Computed values

Task: estimate the r2SCAN+D3(BJ) result for C16H4Cl4N4 [P-1].
Answer: average volume per atom 12.5 Å^3/atom
As measured, C16H4Cl4N4 (P-1) has a volume of 12.89 Å³/atom (296 K, diffraction).

Q: What does r2SCAN+rVV10 give for MoSe3 (molybdenum triselenide) [No. 63]?
A: The average volume per atom is 24.2 Å^3/atom.